Computed values

GeSc2Se2Te2 (Imm2), (001)-plane biaxial strain: -2% | PBE+SOC | calculated bandgap: 0.0 eV
WSi3O8 (Cmmm) | PET-OMAD-S (machine-learned potential) (remark: without LO-TO splitting) | highest Γ-point phonon frequency: 874 1/cm
O2Si (P6222), +1.5% shear, axes [11-20] and [1-100] | PET-OMAD-S (machine-learned potential) | E_strain: 0.505 meV atom⁻¹ | shear stress σ_s: 0.782 GPa
ilmenite-type CdO3Ti | LDA | atomic volume: 11 Å^3/atom; vs measured: volume = 11.85 Å³/atom (diffraction)
Nd6Ni13Al4 (Im-3m) | PBE | atomic volume: 17 Å^3/atom
CdS2TeZn2 (P3m1), (11-20)-plane biaxial strain: +0.5% | Stillinger-Weber (force field) | E_strain: 0.515 meV atom⁻¹ | mean biaxial stress (tension positive): 0.683 GPa
BiGeS4Sb (R3m), fixed GeBiSbSe4 cell | rev-vdW-DF2 | ⟨d_NN⟩: 2.723 Å | average S-site bond length (first coordination sphere): 2.887 Å
ordered Ga0.5Al0.5N (P3m1), (0001)-plane biaxial strain: +2% | r²SCAN | calculated smallest valence-to-conduction band gap at the same k-point: 3.205 eV
CuMnO2 (P-1), at 1.5 GPa | r²SCAN | unit cell dimension a: 2.869 Å | cell length b: 3.104 Å | lattice parameter c: 5.877 Å | density ρ: 5.516 g/cm^3 | ⟨d_NN⟩: 1.851 Å | shortest O–neighbor distance in the first coordination shell: 1.829 Å; vs measured: CuMnO2 (crednerite, C2/m) at ambient pressure: density = 5.46 g/cm³ (calculated from X-ray cell); CuMnO2 (P-1): a = 2.88 Å (2 K, neutron powder diffraction, on the paper's own axes)
Co2O6TiZr (R3) | PBE | atomic volume: 11 Å^3/atom
CGe3Si3Sn (Pmm2), (001)-plane biaxial strain: -2.4% | PET-OMAD-S (machine-learned potential) | atomic volume: 19 Å^3/atom
Cl4MnNa2 (Pbam), uniaxial strain ε = -3% along [001] | PBE (remark: doubtful) | CBM effective mass: 2.70 mₑ
AlEuGa3 (I4mm), uniaxial strain ε = +2.4% along [001] | PBE (remark: doubtful) | average DOS within approximately ±0.2 eV of the Fermi level: 0.373 states/eV per atom | spin polarisation near the Fermi level: 42.79 %
thortveitite-type In2O7Si2, uniaxial strain ε = +2.4% along [100] | PBEsol | calculated smallest valence-to-conduction band gap at the same k-point: 2.813 eV
GeSiTa (I4mm), fixed MoGeSi cell | SCAN | average DOS within approximately ±0.2 eV of the Fermi level: 0.255 states/eV per atom | mean magnitude of the group velocity on the Fermi surface: 8.306 10⁵ m/s
ReSe4W (P-6m2) | PBE+D3(BJ) (remark: doubtful) | lattice parameter c: 12.66 Å
CrMoO6, sheet | PBE (remark: doubtful) | valence band maximum below the vacuum level: 8.3 eV
O8Ti2VW (C222), uniaxial strain ε = +3.6% along [010] | PBEsol | average DOS within approximately ±0.4 eV of the Fermi level: 0.542 states/eV per atom | spin polarisation near the Fermi level: 52.79 % | maximum atom-resolved spin moment: 1.672 μB | E_strain: 1.301 meV atom⁻¹ | σ_uniaxial (tensile > 0): 1.267 GPa
WTaAl6 (C2/m) | PET-OMAD-S (machine-learned potential) | bulk modulus: 137 GPa
O3PbSr (P3m1) | PBEsol (remark: doubtful) | average DOS within approximately ±0.2 eV of the Fermi level: 0.059 states/eV per atom
NbO8Ti2W (Immm), ε = +4.5% along [100], all other strain components zero | r²SCAN | ⟨d_NN⟩: 2.008 Å | shortest Ti–neighbor distance in the first coordination shell: 2.000 Å | longest center-to-vertex distance in the Ti coordination polyhedron: 2.031 Å
GeSi13 (Cm), -1.5% biaxial strain in the (001) plane | MACE-MPA-0 (machine-learned potential) | E_strain: 4.390 meV atom⁻¹ | mean biaxial stress (tension positive): -2.295 GPa
RuIrSi4 (R-3m), on the lattice of RuCoSi4 | PBE | average DOS within approximately ±0.2 eV of the Fermi level: 0.367 states/eV per atom
NiPS3 (C2/m) | LDA | maximum atom-resolved spin moment: 0.923 μB; vs measured: ordered moment = 1.05 μB (monoclinic layered honeycomb, for Ni, quoted from earlier experiment)